Calculated properties

formula; space group; case; functional; remark; result; measured
MgHgS2; C2/c, no. 15; -; DFT-r2SCAN; -; "hole mass (harmonic mean over directions) 0.796 m_e; shear modulus (Hill average) 13.85 GPa; Young's modulus (Hill average) 36.03 GPa; Poisson's ratio (Hill average) 0.301; longitudinal speed of sound in a polycrystal 2.995 km/s"; -
Cu4TeSeS6; P1, no. 1; -; DFT-PBEsol; doubtful: it relaxed to a cell whose proportions differ from the given one's by over 8%; mean electron mass 0.61 m_e; -
C7H10O5; P21, no. 4; at 3 gigapascals; r²SCAN+D3(BJ); -; "lattice constant a 4.879 Å; lattice constant b 7.397 Å; lattice constant c 9.225 Å; density 1.742 g/cm³; mean distance to the nearest neighbour 1.142 Å; shortest distance from O to its first shell of neighbours 0.990 Å"; -
pseudowollastonite-type strontium metasilicate; -; -1% (010) biaxial strain; DFT-PBEsol; -; mean electron mass 0.46 m_e; -
Fe2Co5Ni; I4/mmm, no. 139; -; EAM (force field); -; volume 11.2 Å³/atom; -
Co3Pt4Cu5; P3m1, no. 156; -; TM; -; net moment 0.48 μB/atom; -
C18H16Cl2N4Pd; P-1; at 2 GPa; HSE06+D3; -; calculated band gap 4.17 eV; -
Hg3ZnSe2Te2; R3m, no. 160; -; Stillinger-Weber (force field); without LO-TO splitting; top optical phonon 295 cm-1; -
Ge3Si6C5; R3m, no. 160; -; DFT (LDA); -; density of states within about 0.4 eV of the Fermi level 0.259 states/eV per atom; -
C2H4N2Se2; P21/c; on the lattice of C2H4N2S2; rVV10; -; calculated smallest direct gap 1.530 eV; -
W4S3Se5; Pm; +1.6% biaxial strain in the (001) plane; rev-vdW-DF2; -; "hole mass (harmonic mean over directions) 0.739 m_e; energy relative to the unstrained cell 7.292 meV/atom; mean in-plane stress, positive in tension 3.736 GPa"; -
NbWAu8; P4/m; -; TM; -; volume 16.9 Å³/atom; -
In2Ge3S3Te3; R3m; -; r²SCAN+rVV10; -; energy of formation -0.28 eV/atom; -
Se2F; C2/m, no. 12; -; B1WC; -; calculated smallest direct gap 1.201 eV; -
PtHgF6; R-3, no. 148; uniaxially strained by +1.6% along [0001], zero transverse strain; SevenNet-0 (machine-learned potential); -; "energy relative to the unstrained cell 0.580 meV/atom; uniaxial stress, positive in tension 0.770 GPa"; -
C20H20AsF6O4S12; P-1; at 1 GPa; PBEsol+D3; -; density of states within about 0.4 eV of the Fermi level 0.071 states/eV per atom; -
RbHg2InTe4; I222, no. 23; -; DFT-HSE06; doubtful; hole mass (harmonic mean over directions) 1.184 m_e; -
Li2GeCl4; I4/mmm, no. 139; cell parameters taken from Li2GeBr4; SCAN; -; mean electron mass 0.30 m_e; -
CaZrTi2O7; C2, no. 5; -; r²SCAN-L; -; volume 14.1 Å³/atom; -
In5N4Sb; R3m, no. 160; -; MACE-MPA-0 (machine-learned potential); -; volume 20.4 Å³/atom; -
HfZr2NbO8; I4/mmm, no. 139; -; DFT-PBEsol; doubtful: a missing or small moment may come from starting with too little spin, or none; density of states within about 0.4 eV of the Fermi level 0.387 states/eV per atom; -
InAlTeSe2; Cm, no. 8; cell parameters taken from InAlTeS2; r²SCAN+D3(BJ); -; hole mass (harmonic mean over directions) 0.480 m_e; -
Sr2MnGe2OS6; P-421m, no. 113; AFM stacking of FM (100) layers; DFT-HSE06; -; calculated band gap 3.46 eV; Sr2MnGe2OS6 (tetragonal, P-421m): band gap = 3.51 eV
La2CuIrAs2O2; P-4m2, no. 115; -3% (001) biaxial strain; MACE-MPA-0 (machine-learned potential); -; volume 17.8 Å³/atom; -
CuAgIrBr6; R3, no. 146; -1.2% (0001) biaxial strain; HSE06+D3(BJ); -; net moment 0.11 μB/atom; -
Al2TaC2; Immm, no. 71; -; HISS; -; elastic Debye temperature 560.9 K; -
InGaNSb; P3m1, no. 156; -; DFT-PBEsol; doubtful: the k-mesh, or the interpolation on it, may be too coarse; density of states within about 0.2 eV of the Fermi level 0.293 states/eV per atom; -
Li2CdSiTe4; I-42m, no. 121; -2.25% uniaxial deformation along [001]; DFT-HSE06; -; calculated band gap 2.08 eV; -
CaYPd2As2; P-3m1, no. 164; -; DFT-PBEsol; -; volume 20.2 Å³/atom; -
titanium(IV) selenide; P63mc, no. 186; at 3 gigapascals; rev-vdW-DF2; -; calculated band gap 0.00 eV; TiSe2 (1T, normal (undistorted) phase, P-3m1) at ambient pressure: band gap = 0.08 eV (single crystal, ARPES)
TlGeBiI6; P312, no. 149; -; DFT-HSE06; -; calculated band gap 2.42 eV; -
ZnSnS; P21/m, no. 11; -; DFT-r2SCAN; -; calculated band gap 0.00 eV; -